1. Au₃Na₅O₄ in I4/mmm, no. 139: MACE-MPA-0 (machine-learned potential) formation energy from the elements -1.0 eV/atom
2. Ag3Bi in Pm-3m: r2SCAN meta-GGA (remark: doubtful: it includes the strain energy of another functional's geometry) formation energy from the elements 0.1 eV/atom
3. MgTe in Fm3̄m, no. 225, P3221 before optimization: PET-OMat-S (machine-learned potential) formation energy from the elements -0.8 eV/atom; vs experimental value: MgTe (P63mc): formation enthalpy -208 kJ/mol, or -1.08 eV/atom (powder, tabulated experimental enthalpy)
4. TiCoNi₂Si₈ in Cmmm, no. 65: revPBE (remark: doubtful: it includes the strain energy of another functional's geometry) formation energy from the elements -0.2 eV/atom
5. Sr₂AsF in P4/mmm, no. 123: DFT-LDA formation energy from the elements -2.4 eV/atom
6. ScBi₂GaO₆ in R3, no. 146: RPBE (remark: doubtful: it includes the strain energy of another functional's geometry) formation energy from the elements -1.8 eV/atom
7. MoIr in P6̄m2, no. 187: RPBE formation energy from the elements -0.2 eV/atom
8. Ga2PAs in F-43m: DFT-LDA formation energy from the elements -0.3 eV/atom
9. InAlPAs in Pmm2, no. 25: DFT (PBEsol) formation energy from the elements -0.3 eV/atom
10. Ge₂S₃Se, sheet: MACE-MPA-0 (machine-learned potential) formation energy from the elements -0.2 eV/atom
11. Sn₅MgO₆ in P4mm, no. 99: rev-vdW-DF2 formation energy from the elements -1.6 eV/atom
12. LaNbO₄ in Pmc2₁, no. 26: r2SCAN meta-GGA (remark: doubtful: it includes the strain energy of another functional's geometry) formation energy from the elements -3.3 eV/atom
13. InBNSb in P3m1, no. 156: DFT (PBEsol) formation energy from the elements 0.1 eV/atom
14. cubic BaTiO₃ in Pm3̄m, no. 221: DFT (PBEsol) formation energy from the elements -3.2 eV/atom; vs experimental value: BaTiO3 (P4mm): formation enthalpy -3.4405 eV/atom (298 K)
15. Mo₂Ru₂CN₃ in P3m1, no. 156: DFT (PBEsol) (remark: doubtful: it includes the strain energy of another functional's geometry) formation energy from the elements 0.1 eV/atom
16. LaLu₂ScO₆ in P3m1, no. 156: DFT (PBE) formation energy from the elements -3.5 eV/atom